First-principles data

compound	symmetry	system	method	remark	result	lab value
SmFe2C2	I4/mmm	+3% biaxial (100) strain at constant perpendicular cell length	PBEsol	-	density of states within about 0.2 eV of the Fermi level 1.986 states/eV per atom; spin polarisation near the Fermi level 71.26 %; largest spin moment on one atom 5.575 μB; energy relative to the unstrained cell 20.92 meV/atom; mean in-plane stress, positive in tension 8.932 GPa	-
Ti<sub>2</sub>HfVN<sub>4</sub>	R3m	under biaxial strain of +1.5% in the (0001) plane	mBEEF	-	density of states within about 0.2 eV of the Fermi level 0.496 states/eV per atom; energy relative to the unstrained cell 6.310 meV/atom; mean in-plane stress, positive in tension 7.498 GPa	-
TaWCo4Al2	P4/mmm	-	PBEsol	-	density of states within about 0.2 eV of the Fermi level 0.781 states/eV per atom; largest spin moment on one atom 0.935 μB; orbital moment of the most magnetic element 0.061 μB	-
Cu3SbSe4	I-42m	-1.5% biaxial strain in the (110) plane	PBEsol	-	density of states within about 0.2 eV of the Fermi level 0.322 states/eV per atom; energy relative to the unstrained cell 3.190 meV/atom; mean in-plane stress, positive in tension -1.441 GPa	-
Sr<sub>2</sub>IrPt<sub>3</sub>In<sub>4</sub>	P-4m2	at the lattice parameters of Sr<sub>2</sub>IrPt<sub>3</sub>Al<sub>4</sub>	PBEsol	doubtful	density of states within about 0.2 eV of the Fermi level 0.386 states/eV per atom	-
ordered Mg<sub>0.875</sub>Zn<sub>0.125</sub>	P-6m2	under uniaxial strain of +1% in the [1-100] direction, other dimensions fixed	HSE12s	doubtful	density of states within about 0.2 eV of the Fermi level 0.323 states/eV per atom	-
Sc<sub>3</sub>Pd<sub>2</sub>Al<sub>4</sub>	P-6	at the lattice parameters of Sc<sub>3</sub>Pd<sub>2</sub>In<sub>4</sub>	AM05	-	density of states within about 0.2 eV of the Fermi level 0.447 states/eV per atom	-
FePd2Co2Pt4	Cm	-	r2SCAN	-	density of states within about 0.2 eV of the Fermi level 0.629 states/eV per atom; spin polarisation near the Fermi level -36.23 %; largest spin moment on one atom 3.379 μB	-
RhAuCu<sub>4</sub>	Pmmm	+3% biaxial (001) strain at constant perpendicular cell length	r2SCAN	-	density of states within about 0.2 eV of the Fermi level 0.722 states/eV per atom; mean in-plane stress, positive in tension 9.043 GPa	-
ordered Ba<sub>0.5</sub>Ca<sub>0.5</sub>N<sub>2</sub>	C2	-	r2SCAN	-	density of states within about 0.2 eV of the Fermi level 0.443 states/eV per atom	-
Ge<sub>3</sub>Si<sub>4</sub>C<sub>3</sub>	Cm	at 8 GPa	r²SCAN+rVV10	doubtful: the cell's symmetry or starting geometry may have kept it from a lower structure	density of states within about 0.2 eV of the Fermi level 0.130 states/eV per atom	-
Nb2MoPt	P4/mmm	-	LAK	-	density of states within about 0.2 eV of the Fermi level 0.853 states/eV per atom; mean Fermi velocity 4.120 10⁵ m/s	-
YPt<sub>2</sub>Al	P6<sub>3</sub>/mmc	-	MS-PBEl	-	density of states within about 0.2 eV of the Fermi level 0.549 states/eV per atom	-
L10 CoPt	P4/mmm	-	LDA	-	density of states within about 0.2 eV of the Fermi level 1.183 states/eV per atom; mean Fermi velocity 3.787 10⁵ m/s; spin polarisation near the Fermi level -50.83 %; largest spin moment on one atom 1.667 μB	ordered moment = 1.7 μB (for Co, on a powder)
RhPt<sub>8</sub>	I4/mmm	+1.5% [001] uniaxial strain	r2SCAN	-	density of states within about 0.2 eV of the Fermi level 1.821 states/eV per atom; energy relative to the unstrained cell 1.658 meV/atom; uniaxial stress, positive in tension 2.320 GPa	-
GeIn2Te4	R-3m	-	SCAN+rVV10	-	density of states within about 0.2 eV of the Fermi level 0.215 states/eV per atom	-
Fe<sub>3</sub>ZnGe<sub>2</sub>	P6/mmm	-	LDA	-	density of states within about 0.2 eV of the Fermi level 0.618 states/eV per atom; spin polarisation near the Fermi level -38.24 %; largest spin moment on one atom 1.596 μB	-
Hf<sub>3</sub>SiC	Cmcm	-2.4% biaxial (001) strain at constant perpendicular cell length	mTASK	-	density of states within about 0.2 eV of the Fermi level 0.427 states/eV per atom	-
AgCuZn4	C2/m	-4.5% biaxial strain in the (100) plane, other dimensions held	PBEsol	-	density of states within about 0.2 eV of the Fermi level 0.201 states/eV per atom; energy relative to the unstrained cell 51.67 meV/atom; mean in-plane stress, positive in tension -15.01 GPa	-
BiNi2GaO6	R3	-	PBEsol	-	density of states within about 0.2 eV of the Fermi level 0.322 states/eV per atom; spin polarisation near the Fermi level -35.99 %; largest spin moment on one atom 1.203 μB	-
LaB4C4	P-6m2	-1.2% biaxial strain in the (0001) plane	r2SCAN	-	density of states within about 0.2 eV of the Fermi level 0.374 states/eV per atom; energy relative to the unstrained cell 6.824 meV/atom; mean in-plane stress, positive in tension -6.968 GPa	-
Zr6N	P-31m	-0.5% uniaxial strain along [11-20]	LDA	-	density of states within about 0.2 eV of the Fermi level 0.949 states/eV per atom	-
LaCuNiGe<sub>2</sub>	I-4m2	-	LDA	-	density of states within about 0.2 eV of the Fermi level 0.452 states/eV per atom	-
Al3As2Sb	P-3m1	-	SCAN	-	density of states within about 0.2 eV of the Fermi level 0.304 states/eV per atom	-